crystal & space group & system & method & remark & result & experiment \\
\hline
WMoSe$_2$Te$_2$ & P3m1 & - & rev-vdW-DF2 & doubtful: the k-points may have missed a band edge, or a crossing of bands & effective mass of electrons 0.53 m_e & - \\
CaIn$_2$Si$_2$ (calcium indium silicide) & P4mm & +3% biaxial strain parallel to (001) & PBEsol & - & theoretical band gap E$_g$ 0.00 eV & - \\
Ni$_5$B$_3$O$_9$F & Cm & - & PBE+U & - & heat of formation -1.98 eV per atom & - \\
Mo & - & -1.2% [111] uniaxial strain & PET-OMAD-S (machine-learned potential) & - & mean atomic volume 15.3 Å³ per atom & unstrained Mo (Im-3m): volume 15.59 Å³/atom (diffraction) \\